{"formula": "LiF2H", "sg": "R-3m, #166", "case": "+4.5% biaxial strain in the (11-20) plane, other dimensions held", "xc": "rSCAN", "elastic strain energy [meV atom⁻¹]": 15.45, "half-trace of the in-plane stress tensor (compression negative) [GPa]": 6.938}
{"formula": "MoTaCr2C4", "sg": "Pmm2, #25", "case": "+0.75% uniaxial strain along [010]", "xc": "DFT (LDA)", "density of states N(E) averaged over approximately E_F ± 0.2 eV [states/eV per atom]": 0.483}
{"formula": "BiHg2BaSb", "sg": "P2_1/m, #11", "xc": "PET-OMat-S (machine-learned potential)", "bulk modulus [GPa]": 33}
{"formula": "PbRb2Ge2Te4", "sg": "C2/m, #12", "xc": "DFT-PBEsol", "heat of formation [eV/atom]": -0.47}
{"formula": "AsNi2GaO6", "sg": "R3, #146", "case": "on the lattice of SbNi2GaO6", "xc": "DFT-r2SCAN", "stiffness matrix element C33 [GPa]": 224.7, "stiffness matrix element C44 [GPa]": 37.01, "maximum local spin moment [μB]": 1.662, "polycrystalline Poisson's ratio ν (Hill average)": 0.325, "speed of sound (longitudinal, polycrystalline) [km s⁻¹]": 5.713, "polycrystalline transverse sound velocity [km s⁻¹]": 2.908}
{"formula": "GaSrBa2O", "sg": "P4/mmm, #123", "xc": "WC", "density of states N(E) averaged over approximately E_F ± 0.2 eV [states/eV per atom]": 0.727}
{"formula": "SnCu2RhSc4", "sg": "R-3m, #166", "xc": "PET-OMat-S (machine-learned potential)", "arithmetic mean of the Voigt and Reuss shear moduli [GPa]": 34.19, "aggregate Young's modulus Y (VRH) [GPa]": 90.96, "stiffness matrix element C11 [GPa]": 141.5, "stiffness matrix element C12 [GPa]": 76.25, "stiffness matrix element C13 [GPa]": 54.60, "stiffness matrix element C33 [GPa]": 149.4}
{"formula": "Hf3RhFe2Al3", "sg": "P-62m", "xc": "MACE-MPA-0 (machine-learned potential)", "stiffness matrix element C44 [GPa]": 90.17, "polycrystalline Poisson's ratio ν (Hill average)": 0.317, "speed of sound (longitudinal, polycrystalline) [km s⁻¹]": 4.589, "polycrystalline transverse sound velocity [km s⁻¹]": 2.376, "θ_D from elastic constants [K]": 314.2}
{"formula": "Al4PtNiCo10", "sg": "Imm2, #44", "case": "-4.5% uniaxial strain along [100]", "xc": "SOGGA", "calculated bandgap energy [eV]": 0.00}
{"formula": "Au5HfY4", "sg": "P4/mmm, #123", "xc": "MACE-MPA-0 (machine-learned potential)", "remark": "without LO-TO splitting", "maximum zone-center phonon frequency (no LO-TO splitting) [1/cm]": 144}
{"formula": "SnZnAs2", "sg": "Cm, #8", "xc": "DFT-PBEsol", "remark": "doubtful: it relaxed to a cell whose proportions differ from the given one's by over 8%", "density of states N(E) averaged over approximately E_F ± 0.2 eV [states/eV per atom]": 0.071}
{"formula": "PbNiMgLi", "sg": "F-43m, #216", "xc": "DFT-PBEsol", "density of states N(E) averaged over approximately E_F ± 0.2 eV [states/eV per atom]": 0.336, "average band velocity magnitude at E_F [10⁵ m/s]": 7.718, "arithmetic mean of the Voigt and Reuss shear moduli [GPa]": 39.83, "aggregate Young's modulus Y (VRH) [GPa]": 100.1, "stiffness matrix element C11 [GPa]": 98.38, "stiffness matrix element C12 [GPa]": 53.73}
{"formula": "L12-ordered PtFe3", "expt.": "a = 3.72 Å", "xc": "DFT-PBEsol", "calculated density [g/cm^3]": 11.99, "mean NN distance [Å]": 2.609, "lattice parameter a [Å]": 3.689, "minimum nearest-neighbour distance for Pt [Å]": 2.609}
{"formula": "UFe2In", "sg": "Fm-3m", "xc": "MS0", "remark": "doubtful", "density of states N(E) averaged over approximately E_F ± 0.2 eV [states/eV per atom]": 1.409, "average band velocity magnitude at E_F [10⁵ m/s]": 2.095, "spin polarization near E_F [%]": -42.70, "maximum local spin moment [μB]": 1.986}
{"formula": "In5N4P", "sg": "R3m, #160", "case": "+1% uniaxial strain along [11-20]", "xc": "DFT-r2SCAN", "lattice parameter a [Å]": 3.635, "length of lattice vector c [Å]": 45.40, "calculated density [g/cm^3]": 6.294, "mean NN distance [Å]": 2.199, "shortest N–neighbor distance in the first coordination shell [Å]": 2.148, "maximum first-shell N–neighbour separation r_max [Å]": 2.216}
{"formula": "Li6UO6", "sg": "R-3m", "case": "+1% uniaxial strain along [1-100]", "xc": "DFT-r2SCAN", "lowest ω_opt(Γ) (< 0 if imaginary) [1/cm]": 49.82, "average electronic part of the relative permittivity": 3.036, "orientationally averaged refractive index in the long-wavelength limit": 1.742}
{"formula": "PbVHf2", "sg": "P4/mmm, #123", "xc": "revTPSS", "reflectivity at 589 nm [%]": 47.60, "refractive index n (λ = 589 nm)": 3.648, "imaginary part of the refractive index at 589 nm": 2.498, "refractive index n (λ = 193 nm)": 1.129, "imaginary part of the refractive index at 193 nm": 2.313}
{"formula": "Co", "sg": "Pm-3n", "expt.": "Co (Fm-3m): volume = 11.13 Å³/atom (diffraction)", "xc": "DFT (LDA)", "atomic volume [Å3/atom]": 10.2}
{"formula": "CdZn2O3", "sg": "P3m1", "case": "+1.5% biaxial strain in the (10-10) plane", "xc": "BEEF-vdW", "atomic volume [Å3/atom]": 14.2}
{"formula": "Cd5S2Te3", "sg": "R-3m, #166", "xc": "DFT-r2SCAN", "density of states N(E) averaged over approximately E_F ± 0.2 eV [states/eV per atom]": 0.209}
{"formula": "HfSSe", "sg": "P6_3mc, #186", "case": "+1.5% uniaxial strain along [1-100]", "xc": "MS0", "calculated bandgap energy [eV]": 1.07}
{"formula": "AlCuNb", "sg": "Imma, #74", "xc": "DFT-r2SCAN", "remark": "doubtful: two programs disagree under PBEsol", "density of states N(E) averaged over approximately E_F ± 0.2 eV [states/eV per atom]": 0.485}
{"formula": "Ba3Bi2P4", "sg": "C2/c", "xc": "SevenNet-0 (machine-learned potential)", "remark": "doubtful: it relaxed to a cell whose proportions differ from the given one's by over 8%", "lowest ω_opt(Γ) (< 0 if imaginary) [1/cm]": 39.51}
{"formula": "Na3Ba2SrAsSb2", "sg": "Amm2", "xc": "SCAN", "remark": "doubtful: it includes the strain energy of another functional's geometry", "heat of formation [eV/atom]": -0.98}